DFT results

At the DFT-PBE level, a lead dopant on an aluminum site (site 2 of 3) in rhombohedral Al5 Ga2 (R-3m, No. 166) (5% Pb) shows a lattice constant a of 2.891 Å, a lattice constant c of 52.49 Å, a mean distance from the doped site to its 12 nearest neighbours of 3.226 Å and a change in volume per atom of 6.393 %. At the DFT (LDA) level, a 2D form of Bi1 Sb1 Te3 shows a lattice constant a of 4.260 Å, a lattice constant b of 7.400 Å and a height between the outermost atoms of 7.436 Å. At the DFT-PBEsol level, a nitrogen dopant on an oxygen site (site 3 of 3) in orthorhombic SiO2 (silica) (Ima2, No. 46) (6.25% N) shows a lattice constant a of 9.957 Å, a lattice constant b of 8.567 Å, a lattice constant c of 5.115 Å, a mean distance from the doped site to its 2 nearest neighbours of 1.698 Å and a change in volume per atom of 0.710 %. According to DFT-PBEsol, a zinc dopant on an indium site in trigonal Al3 As1 In1 N3 (P3m1, No. 156) (under +3% of biaxial strain in the (0001) plane (on the ordered crystal's own axes), 1 in 4) has a lattice constant a of 3.481 Å, a lattice constant c of 11.07 Å, a mean distance from the doped site to its 4 nearest neighbours of 2.070 Å and a change in volume per atom of -1.449 %. At the DFT-PBEsol level, rhombohedral Al1 As5 Ga4 (R3m, No. 160) shows a lattice constant a of 4.005 Å and a lattice constant c of 49.02 Å. At the DFT (r2SCAN) level, B2Al3P4As (R3m) shows a lattice constant a of 3.637 Å and a lattice constant c of 45.66 Å. At the DFT-PBE level, a nitrogen dopant on an oxygen site in tetragonal zirconia (6.25% N) shows a lattice constant a of 3.647 Å, a lattice constant c of 5.247 Å, a mean distance from the doped site to its 2 nearest neighbours of 2.094 Å and a change in volume per atom of 0.712 %. At the DFT-PBEsol level, O substituting for C in Si7C (P-4m2) (1 in 4) shows a lattice constant a of 3.686 Å, a lattice constant c of 10.23 Å, a mean distance from the doped site to its 4 nearest neighbours of 2.327 Å and a change in volume per atom of 0.380 %. At the DFT-PBE level, tetragonal Ge1 Ni1 Pt1 Si1 (P4mm, No. 99) shows a lattice constant a of 3.371 Å, a lattice constant c of 4.999 Å, a density of 10.36 g/cm³, a mean distance to the nearest neighbour of 2.459 Å and a shortest distance between two atoms of 2.434 Å. According to DFT-PBE, a (001) slab of Te (tellurium) (about 10 Å thick) has a lattice constant a of 4.527 Å, a lattice constant b of 4.527 Å, a mean distance to the nearest neighbour of 3.052 Å and a height between the outermost atoms of 6.103 Å. According to PBE+D3(BJ), Hf substituting for Nb in SbNbS4 (P-6m2) (1 in 4) has a lattice constant a of 3.435 Å, a lattice constant c of 12.05 Å, a mean distance from the doped site to its 6 nearest neighbours of 2.553 Å and a change in volume per atom of 1.808 %. At the DFT-PBEsol level, a tin dopant on an arsenic site in tetragonal As1 Cu3 Se4 (I-42m, No. 121) (1 in 4) shows a lattice constant a of 5.548 Å, a lattice constant c of 11.05 Å, a mean distance from the doped site to its 4 nearest neighbours of 2.572 Å and a change in volume per atom of 0.961 %. At the DFT-PBEsol level, WO3 (Pm-3m) shows a lattice constant a of 3.799 Å. Experimentally, it has a = 3.772 Å (powder). According to DFT-PBEsol, normal spinel lithium tetrachlorozincate has a lattice constant a of 10.24 Å, a density of 2.732 g/cm³, a mean distance to the nearest neighbour of 2.348 Å and a mean distance from Zn to its 4 nearest neighbours of 2.275 Å. In experiments on it, a = 10.346 Å (diffraction). At the DFT-PBEsol level, a substitutional silicon impurity in alpha-gallium (1 in 32) shows a lattice constant a of 4.550 Å, a lattice constant b of 7.591 Å, a lattice constant c of 4.479 Å, a mean distance from the doped site to its 7 nearest neighbours of 2.653 Å and a change in volume per atom of -0.354 %. According to DFT-PBEsol, a chlorine dopant on an oxygen site (site 1 of 2) in rhombohedral Al3 Ga1 O6 (R3, No. 146) (1 in 24) has a lattice constant a of 4.927 Å, a lattice constant c of 13.33 Å, a mean distance from the doped site to its 4 nearest neighbours of 2.272 Å and a change in volume per atom of 4.916 %.